{"formula": "In2Al3As4P", "sg": "I-4m2", "xc": "HSE", "calculated direct gap E_g,dir [eV]": 1.784}
{"formula": "GeSnSTe", "sg": "R3m", "xc": "mBJ", "calculated direct gap E_g,dir [eV]": 0.702}
{"formula": "Ba2ZnSeO6", "sg": "R-3m", "case": "on the lattice of Ba2ZnTeO6", "xc": "HSE", "calculated direct gap E_g,dir [eV]": 2.585}
{"formula": "chalcopyrite AlAgSe2", "sg": "I-42d", "observed": "band gap 2.7 eV (powder, diffuse reflectance)", "xc": "evGW@r2SCAN", "calculated direct gap E_g,dir [eV]": 2.652}
{"formula": "As2SO2", "sg": "C2", "case": "+4.5% biaxial strain in the (001) plane, other dimensions held", "xc": "GLLB-SC", "calculated direct gap E_g,dir [eV]": 4.574}
{"formula": "C26H8Br2F14N2O4", "sg": "P-1", "case": "at 2 GPa", "xc": "rVV10", "calculated direct gap E_g,dir [eV]": 1.682}
{"formula": "orthorhombic SiS2", "sg": "Ibam", "case": "+1% uniaxial strain along [001]", "xc": "HSE06+D3", "calculated direct gap E_g,dir [eV]": 4.507, "elastic strain energy [meV atom⁻¹]": 1.031, "longitudinal stress in uniaxial tension (+) or compression (−) [GPa]": 1.308}
{"formula": "LaAg2SbTe3S", "sg": "Pm", "case": "on the lattice of Na2LaSbTe3S", "xc": "HSE", "calculated direct gap E_g,dir [eV]": 1.508}
{"formula": "C6H6S6", "sg": "P21/c", "case": "at 1.5 GPa", "xc": "HSE06+D3", "calculated direct gap E_g,dir [eV]": 3.425}
{"formula": "C22F14", "sg": "C2/m", "case": "at 4 GPa", "observed": "C22F14 (P21/c): optical gap 1.78 eV (film, spectroscopic ellipsometry)", "xc": "rVV10", "calculated direct gap E_g,dir [eV]": 2.098}
{"formula": "AuTlS2", "sg": "Cmcm", "case": "on the lattice of KAuS2", "xc": "PBE0", "calculated direct gap E_g,dir [eV]": 2.464}
{"formula": "ordered In0.5Al0.5P0.5Sb0.5", "sg": "P-4m2", "xc": "PBE0", "calculated direct gap E_g,dir [eV]": 1.578}
{"formula": "SbRhF6", "sg": "R-3", "xc": "TPSSh", "calculated direct gap E_g,dir [eV]": 2.858}
{"formula": "ordered CsSrP0.5As0.5", "sg": "P4mm", "case": "-2.25% biaxial strain in the (001) plane, other dimensions held", "xc": "mBJ", "remark": "doubtful: the result may have an error that comes from the set-up or the analysis", "calculated direct gap E_g,dir [eV]": 2.446}
{"formula": "4H-SiC", "case": "started as P63mc (form 1)", "observed": "SiC (3C, F-43m): smallest direct gap 6.0 eV (298 K)", "xc": "GGA-PBEsol", "calculated direct gap E_g,dir [eV]": 3.234}
{"formula": "NbScPb2O6", "sg": "C2/m", "observed": "NbScPb2O6 (alloy, Pm-3m): band gap 3.2 eV (optical absorption edge)", "xc": "mBJ", "calculated direct gap E_g,dir [eV]": 3.254}